r2SCAN+SOC run on AuCu I, -2% [100] uniaxial strain finished: volume = 14.4 Å³ per atom [measured: unstrained AuCu (P4/mmm): volume = 14.39 Å³/atom (diffraction)]
DFT-HSE06 run on Ta2WB6 [R-3m, #166] finished: volume = 9.0 Å³ per atom
DFT-r2SCAN run on Pb2CdSnSe4 [R-3m] finished: volume = 27.2 Å³ per atom
r2SCAN+D3(BJ)-ATM run on FrScO2 [P63/mmc] finished: volume = 16.8 Å³ per atom
DFT-r2SCAN run on Sn2Ge2PAs3 [C2, #5] finished: volume = 24.9 Å³ per atom
DFT (LDA) run on Ni3CuSi2 [P6/mmm, #191] finished: volume = 12.3 Å³ per atom
vdW-DF-C09 run on ZnPt5P [P4/mmm, #123] finished: volume = 14.9 Å³ per atom
DFT-r2SCAN run on B19 TiAu [Pmma] finished: volume = 16.9 Å³ per atom [measured: TiAu (Pm-3m): volume = 17.23 Å³/atom (diffraction)]